ThCr2Si2-type SrCo2Si2 was studied in DFT (r2SCAN), where its electrical resistivity due to phonon scattering at 300 K in the direction of highest conductivity, calculated with r²SCAN equals 12.13 μΩ cm, its r2SCAN electrical resistivity anisotropy ratio (max/min) equals 1.45, its phonon contribution to the resistivity at 77 K (Ziman formula, r2SCAN meta-GGA) equals 2.02 μΩ cm, its temperature coefficient of resistivity (TCR) due to electron-phonon scattering at 300 K, calculated with r2SCAN equals 0.385 % per K, its Drude mean free time of electrons at 300 K from the r2SCAN functional equals 23.4 fs and its ħω_p (r²SCAN) equals 3.70 eV. HfCo2Si2 (space group I4/mmm) was studied in DFT-PBEsol, where its lowest principal resistivity ρ_min at 300 K (phonon scattering only) equals 7.73 μΩ cm, its maximum-to-minimum directional resistivity ratio equals 2.43, its resistivity due to phonon scattering at 77 K, calculated with Ziman's formula equals 1.78 μΩ cm, its temperature coefficient of resistivity (TCR) due to electron-phonon scattering at 300 K equals 0.385 % per K, its electron mean free time in the Drude model at 300 K equals 19.1 fs and its PBEsol plasma energy equals 4.49 eV. Within r²SCAN+rVV10, NbO2Cl (space group Ama2) is found to have a lowest optic-mode frequency ω_opt,min of 58 1/cm, a highest zone-centre vibrational frequency including the LO shift of 929 1/cm, a total bandwidth of hyperbolic dispersion of 632 1/cm and a lowest polar phonon frequency of 129 1/cm. Rh2S3 (space group Pbcn) was studied in G₀W₀@r²SCAN, where its G0W0-corrected r2SCAN minimum direct band gap equals 1.01 eV and its energy of the minimum direct gap above Eg in r²SCAN-based G₀W₀ equals 0.00 eV. In the lab, it shows a band gap of 0.8 eV (300 K, thermal activation). SrSnGe2 (space group P4/mmm) was studied in DFT-PBEsol, where its theoretical band gap Eg equals 0.00 eV. Within vdW-DF-cx, CaInBr3 (space group Cmcm) is found to have a D_calc of 4.18 g/cm^3 and an E_hull (compound itself excluded from the hull) of 0 meV per atom. Within r²SCAN+rVV10, Ba3In2I8 (space group C2) is found to have a V/N of 42.9 Å³/atom. Within DFT-PBEsol, SrTl2Pb (space group P4/mmm) is found to have an enthalpy of formation of -0.32 eV per atom. RbIrS2 (space group R-3m) (temperature: 300) was studied in DFT (r2SCAN), where its fractional four-phonon contribution to the inverse lifetime of heat-carrying phonons at 300 K from Boltzmann transport theory at the r2SCAN level equals 22 % and its phonon mean free path at 50% cumulative lattice thermal conductivity at 300 K (BTE, r2SCAN) equals 33.8 nm. GaSeI (space group Pmn2_1) was studied in HSE06+D3, where its magnetization M equals 0.00 Bohr magnetons per atom. KCuBeSiSe4 (space group Ama2) was studied in r²SCAN+rVV10, where its magnetization M equals 0.00 Bohr magnetons per atom. alpha-Li3N was studied in DFT (r2SCAN), where its magnetization M equals 0.00 Bohr magnetons per atom.